Simulation summary

TaMoB₂ (Amm2) by r2SCAN meta-GGA => V/N 10.8 Å³ per atom
Lu₆VSb₂ (P6̄) by r2SCAN meta-GGA => enthalpy of formation -0.47 eV per atom
MgNiP2O7 (C2) by r²SCAN+U => net magnetization 0.00 μB per atom
SrNdNiO₄ (I4mm) by DFT (PBE) => enthalpy of formation -2.30 eV per atom
double perovskite Ba2ScNbO6 (Fm-3m) by r²SCAN, averaged at 300 K => mean hole effective mass mh* 2.08 m_e
PaUTiO₆ (P1̄) by r2SCAN meta-GGA => net magnetization 0.33 μB per atom
cubic CsVF₃ by HSE06 hybrid DFT => enthalpy of formation -3.08 eV per atom
HfTeSe (P3m1) by r²SCAN+D3 => crystallographic density Dx 7.60 g cm⁻³, E_compound − E_competing phases 8 meV atom⁻¹
YNi5Ge3 (Cmcm) by r2SCAN meta-GGA => enthalpy of formation -0.48 eV per atom
Pd₂Sn₄Bi₃ (R3̄m) by r2SCAN meta-GGA => incompressibility 68 GPa
SnIF (P4/nmm) by r²SCAN+rVV10 => crystallographic density Dx 5.78 g cm⁻³, E_compound − E_competing phases 55 meV atom⁻¹, cohesive energy 3.37 eV per atom
BiCdO₂I (P4mm) by r²SCAN+rVV10 => crystallographic density Dx 7.02 g cm⁻³, E_compound − E_competing phases 20 meV atom⁻¹, cohesive energy 3.38 eV per atom
RbNbTeO₆ (Imma) by r²SCAN+rVV10 => V/N 15.0 Å³ per atom
KBaMg3As3 (Pmmn) by r²SCAN+rVV10 => net magnetization 0.00 μB per atom
Ca₂Ir₂Si (Immm) by r2SCAN meta-GGA => rigidity modulus 44 GPa, E 116 GPa
NaTi₂Cl₆ (P3̄1m) by rev-vdW-DF2 => crystallographic density Dx 2.73 g cm⁻³, E_compound − E_competing phases 59 meV atom⁻¹, DOS at the Fermi level 0.64 per eV per atom
Ca₂HgTeO₆ (P2₁), nonmagnetic calculation by r2SCAN meta-GGA => rigidity modulus 62 GPa, E 161 GPa
ScMg5Cu3 (C222) by r2SCAN meta-GGA => net magnetization 0.00 μB per atom
LiLa2NiO6 (R-3) by r2SCAN meta-GGA => max. atomic moment 0.15 μB, Js 0.11 T, spin polarization ratio at the Fermi energy (absolute value) 98 %, energy change from FM to the most stable non-FM ordering 7 meV per magnetic atom
Cr₇B₁₀ (Cmmm) by r2SCAN meta-GGA => max. atomic moment 1.69 μB, Js 0.02 T, spin polarization ratio at the Fermi energy (absolute value) 5 %, energy change from FM to the most stable non-FM ordering -9 meV per magnetic atom
CsAlO₂ (Fd3̄m) by DFT (PBE) => V/N 17.3 Å³ per atom [lab value: volume 16.60 Å³/atom (diffraction)]
MnIn₃P₄ (I4̄2m) by r2SCAN meta-GGA => net magnetization 0.50 μB per atom
ErNiSn (P6̄2m) by DFT (PBE) => crystallographic density Dx 9.66 g cm⁻³, DOS at the Fermi level 0.40 per eV per atom
ordered Cs₀.₅Li₀.₅Cl (C2/c) by r²SCAN+rVV10 => enthalpy of formation -2.23 eV per atom
RbFeO₂ (Ima2) by r²SCAN+U+rVV10 => V/N 16.7 Å³ per atom [lab value: RbFeO2 (Pbca): volume 16.86 Å³/atom (298 K, diffraction)]
PdBe₂ (I4/mmm), nonmagnetic calculation by r2SCAN meta-GGA => enthalpy of formation -0.35 eV per atom
RaBa₂Po₃O₉ (P3̄m1) by HSE06 hybrid DFT => enthalpy of formation -1.72 eV per atom
La₁₃Mn₂Cu₂Ag₂ (Immm) by r2SCAN meta-GGA => crystallographic density Dx 6.23 g cm⁻³, E_compound − E_competing phases 80 meV atom⁻¹, cohesive energy 3.76 eV per atom, DOS at the Fermi level 1.17 per eV per atom
Ni₂TiS₄ (C2/m) by r2SCAN meta-GGA => net magnetization 0.00 μB per atom
MnCu₆In (R3̄m) by r2SCAN meta-GGA => V/N 13.1 Å³ per atom
RbLi₂YF₆ (C2/m) by r2SCAN meta-GGA => rigidity modulus 28 GPa, E 70 GPa
KAuBr2 (Pnma) by r²SCAN+rVV10 => V/N 30.4 Å³ per atom